Simulation summary

According to HSE06, MnPt4CoNi3 (Imm2) (+3% biaxial strain in the (001) plane) has a calculated band gap of 0.00 eV.
Experiment gives NbTe2 (C2/m) a = 19.39, b = 3.64, c = 9.38 Å (powder, X-ray diffraction, on the paper's own axes). Experiment gives unstrained NbTe2 (C2/m) a density of 7.62 g/cm³. At the r2SCAN level, monoclinic NbTe2 (C2/m) (+4.5% biaxial strain in the (010) plane) shows a unit cell dimension a of 15.73 Å, a b of 3.634 Å, a lattice parameter c of 10.04 Å, a theoretical density of 6.505 g/cm³, a mean nearest-neighbour (NN) spacing of 2.761 Å and a shortest bond length from Te to its first coordination sphere of 2.696 Å.
As measured, CdS (F-43m) has a volume of 24.81 Å³/atom (diffraction). At the HSE06 level, B1 CdS shows a mean atomic volume of 20.3 A^3/atom.
At the LAK level, BiInKCs (R3m, #160) shows an effective mass of electrons of 0.56 m_e.